{"compound": "rhombohedral Co2AgSi4", "space_group": "R-3m", "method": "DFT (r2SCAN)", "bulk modulus [GPa]": 129}
{"compound": "TiCu2Zn", "space_group": "P4/mmm", "method": "DFT (PBEsol)", "bulk modulus [GPa]": 139}
{"compound": "orthorhombic NaO2Cl", "space_group": "Cmcm", "method": "vdW-DF2", "bulk modulus [GPa]": 22}
{"compound": "tetragonal MnIr2Al3", "space_group": "P4/mmm", "method": "MACE-MPA-0 (machine-learned potential)", "bulk modulus [GPa]": 163}
{"compound": "CoPtNi6", "space_group": "P-6m2", "method": "DFT (r2SCAN)", "bulk modulus [GPa]": 220}
{"compound": "rhombohedral ordered Mg0.25Cd0.75Se0.25Te0.75", "space_group": "R3m", "method": "PET-MAD-S 1.6+D3(BJ) (machine-learned potential)", "bulk modulus [GPa]": 42}
{"compound": "trigonal Ga6As5Sb", "space_group": "P3m1", "method": "DFT (r2SCAN)", "bulk modulus [GPa]": 67}
{"compound": "Fe4Co4SiGe3", "space_group": "P-1", "method": "PET-OMat-S (machine-learned potential)", "bulk modulus [GPa]": 157}
{"compound": "Al4CN2S", "space_group": "I-42m", "method": "DFT (PBEsol)", "bulk modulus [GPa]": 153}
{"compound": "triclinic C12H24As2Te2", "space_group": "P-1", "method": "PET-OMAD-S+D3(BJ) (machine-learned potential)", "bulk modulus [GPa]": 11}
{"compound": "MoNi3", "space_group": "R-3m", "system": "on the lattice of MoPd3", "method": "EAM (force field)", "bulk modulus [GPa]": 72}
{"compound": "tetragonal Fe2CoNi", "space_group": "P4/mmm", "method": "MACE-MPA-0 (machine-learned potential)", "bulk modulus [GPa]": 181}
{"compound": "LuCu6O8", "space_group": "Fm-3m", "method": "DFT (r2SCAN)", "bulk modulus [GPa]": 148}
{"compound": "tetragonal VN", "space_group": "I41md", "method": "PET-OMAD-S (machine-learned potential)", "bulk modulus [GPa]": 312, "experiment": "VN (Fm-3m): bulk modulus 268 GPa (single crystal, film, Voigt-Reuss-Hill average of measured single-crystal elastic constants)"}
{"compound": "monoclinic Ag5Pd3", "space_group": "P2/m", "method": "DFT (r2SCAN)", "bulk modulus [GPa]": 129}
{"compound": "tetragonal BeHg3Te4", "space_group": "P-4m2", "method": "SevenNet-0 (machine-learned potential)", "bulk modulus [GPa]": 40}
{"compound": "tetragonal CoNi4", "space_group": "I4/m", "method": "MACE-MPA-0 (machine-learned potential)", "bulk modulus [GPa]": 219}
{"compound": "monoclinic ZnPtBi2O8", "space_group": "P2/m", "method": "PET-OMat-S (machine-learned potential)", "bulk modulus [GPa]": 132}
{"compound": "tetragonal Tl2MnSiTe4", "space_group": "I-42m", "method": "hybrid DFT (HSE06)", "bulk modulus [GPa]": 22}
{"compound": "orthorhombic NbAlCo2", "space_group": "Amm2", "method": "PET-OMat-S (machine-learned potential)", "bulk modulus [GPa]": 173}
{"compound": "Li2GeF6", "space_group": "R3", "method": "DFT (PBEsol)", "bulk modulus [GPa]": 40}
{"compound": "CoPtCu6", "space_group": "P-6m2", "method": "EAM (force field)", "bulk modulus [GPa]": 145}
{"compound": "monoclinic MoPdSe4", "space_group": "P21/c", "method": "SevenNet-0 (machine-learned potential)", "bulk modulus [GPa]": 80}
{"compound": "tetragonal ordered NaBr0.5I0.5", "space_group": "P4/mmm", "method": "DFT (r2SCAN)", "bulk modulus [GPa]": 19}